First-principles data

Task: estimate the optB86b-vdW result for SnP (tin monophosphide) (P63/mmc).
Answer: theoretical density 4.61 g/cm3, formation energy ΔEcp relative to the most competing phases 126 meV per atom and N(EF) 0.08 per eV per atom
In experiments on SnP (hexagonal), the density is 4.98 g/cm³ (298 K).

Q: What does DFT (PBE) give for BiOF (bismuthyl fluoride) (P4/nmm)?
A: The theoretical band gap is 2.31 eV.
Experiment gives it a band gap of 3.64 eV (optical gap).

Q: What does DFT (r2SCAN) give for ThVS3 (Pnma)?
A: The shear modulus μ is 44.4 GPa and the tensile modulus is 114 GPa.

Q: What does hybrid DFT (HSE06) give for BaSrOTe (P4/nmm)?
A: The theoretical minimum direct energy gap is 2.45 eV.

Task: estimate the DFT (r2SCAN) result for LuNi4SnB (F-43m).
Answer: V/N 14.7 Å3/atom

Q: What does DFT (r2SCAN) give for Pt3Bi (Pm-3m)?
A: The V/N is 17.8 Å3/atom.

Task: estimate the DFT (r2SCAN) result for Si2BON3 (R32).
Answer: B0 205 GPa, shear modulus μ 82 GPa and tensile modulus 218 GPa

Task: estimate the DFT (r2SCAN) result for TlMnTe2 (P-3m1).
Answer: largest atomic magnetic moment 4.18 Bohr magnetons, spontaneous magnetization 0.40 T, absolute DOS spin polarization at EF 86 % and energy advantage of parallel spin alignment over the best alternative arrangement 58.1 meV per magnetic atom